{"formula": "NiSi(BO3)2", "sg": "R-3, no. 148", "case": "calculated at 600 K", "xc": "r2SCAN+U", "median free path ℓ of the phonons that carry heat [nm]": 20, "thermal-conductivity-weighted median phonon group velocity [km/s]": 5.1, "median lifetime of heat-carrying phonons [ps]": 3.4}
{"formula": "NaFeAs", "sg": "P4/nmm", "xc": "r2SCAN meta-GGA", "remark": "without LO-TO splitting", "ω_max(Γ) [cm-1]": 258, "experiment": "highest zone-centre phonon 281 cm⁻¹ (single crystal, polarised Raman scattering)"}